According to HSE06 hybrid DFT, Y2SnN2 (yttrium tin nitride) (I4/mmm, tetragonal) has a calculated band-gap energy of 0.00 eV.
At the HSE06 hybrid DFT level, HfMoGe (hafnium molybdenum germanide) (Pnma, orthorhombic) (-1% biaxial strain in the (010) plane) shows a calculated band-gap energy of 0.00 eV.
According to HSE06 hybrid DFT, Co2N (cobalt nitride) (Pnnm, orthorhombic) has a calculated band-gap energy of 0.00 eV.
According to revTPSS, InGaN2 (I-42d) has a calculated band-gap energy of 0.23 eV. Experiment gives In0.5Ga0.5N (alloy, wurtzite, P63mc) a band gap of 1.75 eV (film, 295 K, optical absorption).
According to HSE03, GaAl2P3 (gallium aluminum phosphide) (Immm, orthorhombic) has a calculated band-gap energy of 0.00 eV.
At the M06-SX level, wurtzite GaP (P63mc, hexagonal) (+1.5% biaxial strain in the (10-10) plane) shows a calculated band-gap energy of 2.04 eV. In the lab, GaP (P63mc) shows a band gap of 2.19 eV (nanostructure, film, 10 K, photoluminescence excitation).
According to HSE06 hybrid DFT, LaTlSe2 (R-3m) (on the lattice of SmTlSe2) has a calculated band-gap energy of 1.88 eV.
At the OFR2 level, PtCu intermetallic (Pm-3m, cubic) shows a calculated band-gap energy of 0.00 eV.
At the HISS level, PbRuTeO6 (P312, trigonal) (+1% biaxial strain in the (0001) plane) shows a calculated band-gap energy of 2.94 eV.
According to HSE06 hybrid DFT, NaAlSe2 (sodium aluminum selenide) (I4/mcm, tetragonal) has a calculated band-gap energy of 3.33 eV.
At the HSE06 hybrid DFT level, LuAlNb2O8 (lutetium aluminum niobium oxide) (Cm, monoclinic) shows a calculated band-gap energy of 4.91 eV.
According to evGW@r2SCAN, AlN (F-43m) (+1.12% shear strain between [110] and [001]) has a calculated band-gap energy of 5.54 eV. In experiments on unstrained AlN (zinc blende, F-43m), the band gap is 5.34 eV (indirect).
At the HSE06 hybrid DFT level, Au2Pd2SnSb (R3m) shows a calculated band-gap energy of 0.00 eV.
According to DFT (PBEsol), Lu2NBi (P4/nmm, tetragonal) has a calculated band-gap energy of 0.00 eV.
At the r2SCAN meta-GGA level, YSH (P63/mmc, hexagonal) (-1% biaxial strain in the (11-20) plane) shows a calculated band-gap energy of 2.43 eV.
At the BEEF-vdW level, NiWTe (nickel tungsten telluride) (P3m1, trigonal) shows a calculated band-gap energy of 0.00 eV.